With HSE06@PBE, we obtain for an isolated sheet of MoW2S4Se2 in Cm (number of layers: 2) a computed min. direct gap of 2.114 eV.
Calculations on ordered AlP0.2As0.8 in Cm with HSE06@PBE yield a computed min. direct gap of 2.620 eV.
When bulk Ge2SSe (alloy, Pnma) is measured, the smallest direct gap is 1.38 eV (polarised absorption and photoreflectance). With LDA, we obtain for a sheet of Ge2SSe in P21/m (1 layer) a computed min. direct gap of 1.312 eV.
Calculations on a (11-20) slab of ordered Sc0.75In0.25N in R-3m (8.0 Å thick film) with PBEsol yield a computed min. direct gap of 0.557 eV.
With HSE06@PBE, we obtain for SnGeSeTe in R3m a computed min. direct gap of 0.264 eV.
Measurements on Mg0.5Zn0.5O (alloy, P63mc) find a band gap of 4.5 eV (film). Calculations on a (11-20) slab of ordered Mg0.5Zn0.5O in P-6m2 (5.2 Å thick film) with GLLB-SC yield a computed min. direct gap of 4.406 eV.
With HSE06@PBE, we obtain for the (11-20) surface of MgCdTe2 in R3m (7.0 Å film) a computed min. direct gap of 2.522 eV.
Calculations on a (11-20) slab of Sn2GeSeTe2 in P3m1 (4.3 Å thick film) with PBE yield a computed min. direct gap of 1.020 eV.
Calculations on an isolated sheet of ordered MoSe0.5S1.5 in Cm (number of layers: 2) with rev-vdW-DF2 yield a computed min. direct gap of 1.582 eV.
Experimentally, InAgSe2 (I-42d) has a band gap of 1.24 eV (chalcopyrite, 300 K). Calculations on chalcopyrite InAgSe2 with HSEsol yield a computed min. direct gap of 0.815 eV.
With r2SCAN, we obtain for a (11-20) slab of ordered In0.4Ga0.6P0.2As0.8 in R3m (8.2 Å thick film) a computed min. direct gap of 1.513 eV.
With HSE06, we obtain for an isolated sheet of BiSb3SeTe5 in Cm (number of layers: 2) a computed min. direct gap of 0.646 eV.